DFT results

formula	space group	case	theory	remark	result	measured
HfMoSn	I4mm	-	r2SCAN+SOC	-	average volume per atom 19.2 Å³ per atom	-
Zn5S4Te	I-4m2	-	HSE06	-	effective mass of electrons 0.18 m_0	-
SrSc2S4	I422	-	PBEsol	-	average volume per atom 24.9 Å³ per atom	SrSc2S4 (Pnma): volume = 21.44 Å³/atom (diffraction)
Sr2Cu2SiGe	P-6m2	-	HSE06	-	enthalpy of formation -0.36 eV per atom	-
Ca4AlCo3O10	Cm	-	HSE06	-	calculated VBM–CBM gap 0.00 eV	-
Ti3Pt3Ge2Si	P3m1	-	PET-OMat-S (machine-learned potential)	-	average volume per atom 17.6 Å³ per atom	-
Pt2CdCu	P4mm	on the lattice of Pt2AuCu	r2SCAN	-	basal-plane resistivity due to electron-phonon scattering at 300 K 4.884 μΩ cm; λe-ph 0.219; electron mean free path at 300 K 16.26 nm	-
Hf2WRu	P4/mmm	-	r2SCAN	-	enthalpy of formation -0.32 eV per atom	-
Sr2MgWO6	P-1	-	HSE06	-	enthalpy of formation -2.83 eV per atom	-
Ni3ZnSi2	P6/mmm	-	PBEsol+DMFT	-	maximum PM-phase persistent d-shell moment 0.040 μ_B; largest instantaneous d-shell magnetic moment 0.947 μ_B; mass enhancement factor 1.179	-
rocksalt SrO	-	+1% uniaxial strain along [110]	rigid-ion Morse (force field)	-	average volume per atom 17.1 Å³ per atom	unstrained SrO (Fm-3m): volume = 14.99 Å³/atom (diffraction)
AgCuSn2	P4/mmm	-	PBEsol	doubtful	electronic DOS in a window of about ±0.2 eV centered on the Fermi energy 0.351 states/eV per atom; average vF 9.590 10⁵ m/s	-